Simulation summary

* hexagonal NbAs in P-6m2: DFT-r2SCAN bulk modulus B$_{0}$ 169 GPa [lab value: NbAs (tetragonal, I41md): bulk modulus = 179.6 GPa (powder, 300 K, high-pressure XRD)]
* (0001)-oriented trigonal Cu$_{3}$La$_{4}$Ge$_{2}$O$_{6}$ surface in P-3m1: DFT-r2SCAN surface energy 0.37 J/m2
* orthorhombic ordered Ba$_{0.5}$Sr$_{0.5}$Si$_{2}$ in Pnma: r2SCAN+rVV10 shear elastic modulus 26 GPa, modulus of elasticity 63 GPa
* (10-12)-oriented hexagonal NbSi$_{2}$ surface: DFT-r2SCAN surface energy 2.25 J/m2
* monoclinic WTiO$_{5}$ in C2: r2SCAN+U average volume per atom 11.2 Å3/atom
* ScHfB3 in Cmcm: DFT-r2SCAN average volume per atom 11.2 Å3/atom
* trigonal Al$_{4}$Si$_{3}$P$_{8}$ in P3m1: DD-RSH-CAM calculated DD-RSH-CAM minimum direct gap minus fundamental gap 0.08 eV
* triclinic LiSiSe$_{2}$ in P-1: DFT-HSE06 calculated band gap E$_{g}$ 2.57 eV
* orthorhombic TaBa$_{2}$As$_{3}$ in Cmcm: r2SCAN+rVV10 net spin moment 0.00 Bohr magnetons per atom
* (02-21)-oriented rhombohedral ordered Sn$_{0.25}$Ge$_{0.75}$Se$_{2}$O$_{6}$ surface in R-3: r2SCAN+rVV10 surface energy 0.94 J/m2
* orthorhombic InZnSbTe in Pmn2$_{1}$, hydrogen interstitial (H$_{i}$): r2SCAN+rVV10 E$_{b}$ of one added H atom -1.81 eV, lattice volume expansion due to a single hydrogen interstitial 23.1 Å^3, net cell magnetic moment change ΔM for one added H atom 0.00 μB
* triclinic La$_{5}$NSe$_{4}$ in P-1: DFT-r2SCAN net spin moment 0.00 Bohr magnetons per atom